CaBe2As2 (P-3m1): theory against experiment

Lattice constant a: calculated: PBEsol 3.851 Å; r²SCAN 3.879 Å; LDA 3.815 Å | expt.: 3.876 Å (Guinier powder X-ray diffraction)
Lattice constant c: calculated: LDA 6.659 Å; PBEsol 6.735 Å; r²SCAN 6.799 Å | expt.: 6.814 Å (Guinier X-ray powder diffraction)